DFT results

## GaAlP2 (P-4m2), -0.5% biaxial strain in the (001) plane
DFT (PBEsol) results
lowest optical phonon at the zone centre (negative if imaginary): 115.4 cm⁻¹
mean lattice thermal conductivity at 300 K: 47.00 W/(m K)
lattice thermal conductivity across the c axis at 300 K: 49.23 W/(m K)
lattice thermal conductivity along the c axis at 300 K: 42.55 W/(m K)
mean lattice thermal conductivity at 300 K with a single isotope of each element: 48.09 W/(m K)

## Cs₂RbInF₄ (P2/m, monoclinic)
WC results
mean electron effective mass: 0.63 electron masses

## Mg₄ScAg (P4/mmm, tetragonal)
MACE-MPA-0 (machine-learned potential) results
elastic constant C44: 40.64 GPa
Poisson's ratio (Hill average): 0.305
longitudinal speed of sound in a polycrystal: 4.837 km/s
transverse speed of sound in a polycrystal: 2.560 km/s
elastic Debye temperature: 305.9 K

## RbKSe (P4/nmm, tetragonal)
AM05 results
volume: 38 Å³ per atom

## 2H-InCuO₂ (P6₃/mmc, hexagonal)
M06-SX results
theoretical band gap: 2.1 eV

## ZrPtSi₂ (R-3m, rhombohedral)
hybrid DFT (HSE06) results
bulk modulus: 164 GPa

## rhombohedral bismuth
DFT (r2SCAN) results
volume: 37 Å³ per atom
lab value: volume = 35.38 Å³/atom (diffraction)

## ordered Cd₀.₄Zn₀.₆S₀.₂Se₀.₈ (R3m, rhombohedral), -4.5% biaxial strain in the (11-20) plane, other dimensions held
hybrid DFT (HSE06) results
lowest optical phonon at the zone centre (negative if imaginary): 22.58 cm⁻¹

## Ag₂PtF₆ (R-3, rhombohedral), +2.25% shear strain between [1-100] and [0001]
hybrid DFT (HSE06) results
remark: doubtful: it relaxed to a cell whose proportions differ from the given one's by over 8%
theoretical band gap: 4.3 eV

## CaSrNF (R3m)
DFT (PBEsol) results
remark: without LO-TO splitting
highest zone-center phonon frequency: 474 cm⁻¹

## Ca₂BN₂Cl (R-3m, rhombohedral)
DFT (PBEsol) results
bulk modulus: 60 GPa

## ordered Ga₀.₂Al₀.₈N (R3m, rhombohedral)
hybrid DFT (HSE06) results
theoretical smallest direct gap: 4.529 eV

## In3Al2N2As3 (R3m)
MACE-MPA-0 (machine-learned potential) results
volume: 21 Å³ per atom

## ordered Cs₀.₅RbNa₁.₅P (R-3m, rhombohedral)
DFT (PBEsol) results
elastic constant C33: 32.87 GPa
elastic constant C44: 8.07 GPa
Poisson's ratio (Hill average): 0.304
longitudinal speed of sound in a polycrystal: 2.887 km/s
transverse speed of sound in a polycrystal: 1.532 km/s
elastic Debye temperature: 155.8 K

## BaCdTiSe4 (P4/nbm), on the lattice of BaZnTiSe4
DD-r²SCANH results
theoretical band gap: 2.8 eV

## Mg₆GeO₈ (Fm-3m, cubic)
r²SCAN+D3(BJ)-ATM results
volume: 10 Å³ per atom